Computed values

r²SCAN, of the electrons alone, at long wavelengths predicts that C2A [Ima2] has a birefringence of 0.011 and a refractive index of 1.792.

r²SCAN0, of the electrons alone, at long wavelengths predicts that Ba5Si8O21 [C2/c] has a birefringence of 0.021 and a refractive index of 1.587.

r²SCANh, of the electrons alone, at long wavelengths gives CdMg$_{2}$Se$_{3}$ [Cc] a birefringence of 0.004 and a refractive index of 2.164.

r²SCAN, of the electrons alone, at long wavelengths gives calcite-type scandium orthoborate a birefringence of 0.083 and a refractive index of 1.904. Experimentally, it has a refractive index of 1.78 (at 589 nm, least principal value, handbook value in mineralogists' notation).

r²SCANh, of the electrons alone, at long wavelengths gives disodium trititanate [P2$_{1}$/m] a birefringence of 0.237 and a refractive index of 1.980.

HSE06, of the electrons alone, at long wavelengths predicts that GaCdCuS$_{3}$ [C222$_{1}$] has a birefringence of 0.010 and a refractive index of 2.426.

r²SCANh, of the electrons alone, at long wavelengths gives wurtzite-derived zinc titanium nitride a birefringence of 0.082 and a refractive index of 2.601.

r²SCANh, of the electrons alone, at long wavelengths gives HgSnB$_{2}$O$_{6}$ [R$\bar{3}$] a birefringence of 0.109 and a refractive index of 1.891.